We ran PBEsol on LiPtIn2 in Fm-3m (remark: without LO-TO splitting) and found that its highest Γ-point phonon frequency is 305 cm⁻¹.

We ran rev-vdW-DF2 on Ba2SrIn2AsP3 in Cm (remark: doubtful: it includes the strain energy of another functional's geometry) and found that its E_mix (ref. Ba2SrIn2As4 and Ba2SrIn2P4, both C2/m) is 5.633 meV per atom.

We ran HSE06 on YZrF6 in Fm-3m, No. 225 (on the lattice of ScZrF6) and found that its electronic density of states near the Fermi level (within about 0.2 eV) is 0.615 states/eV per atom.

When niobium monotelluride (NbTe) in P-6m2, No. 187 is calculated with r²SCAN, the frequency of the lowest Γ-point optical mode (negative values denote imaginary frequencies) is 226.8 cm⁻¹.

We ran PBEsol on AuInSb in P3m1, No. 156 and found that its in-plane ρλ product is 8.660 10⁻¹⁶ Ω m² and its ρ0λ along c is 8.596 10⁻¹⁶ Ω m².

We ran r²SCAN on Hf2Ti3NbN6 in P-6m2, No. 187 and found that its formation enthalpy is -1.72 eV per atom.

When Ba3Eu3Ca2Mg4 in I4/mmm, No. 139 is calculated with MACE-MPA-0 (machine-learned potential) (remark: not the ground state), the formation enthalpy is -0.02 eV per atom.

When Ag2VPO6 in C2/m, No. 12 (+2% biaxial strain in the (010) plane) is calculated with r²SCAN, the a-axis length is 12.58 Å, the unit cell dimension b is 6.190 Å, the unit cell dimension c is 6.459 Å, the crystallographic density Dx is 5.198 g cm⁻³, the mean nearest-neighbour distance is 1.716 Å and the minimum first-shell distance around V is 1.625 Å. In the lab, Ag2VPO6 (C2/m) shows a = 12.431, b = 6.298, c = 6.3 Å (single crystal, single-crystal X-ray diffraction, on the paper's own axes).

When Mg4GaSn in P4/mmm, No. 123 is calculated with LDA, the atomic volume is 23.5 Å³/atom.

When ScYPt2 in P4/mmm, No. 123 is calculated with PET-MAD-S 1.6 (machine-learned potential), the atomic volume is 19.4 Å³/atom.

We ran PBEsol on Cd3HgZn2Te3Se3 in Cm, No. 8 and found that its formation enthalpy is -0.42 eV per atom.

When ordered Hf0.5Zr0.5SiO4 in I-4, No. 82 (+1.2% biaxial strain in the (001) plane) is calculated with optPBE-vdW, the strain energy Es is 3.969 meV per atom and the mean in-plane normal stress in the tension-positive convention is 5.513 GPa.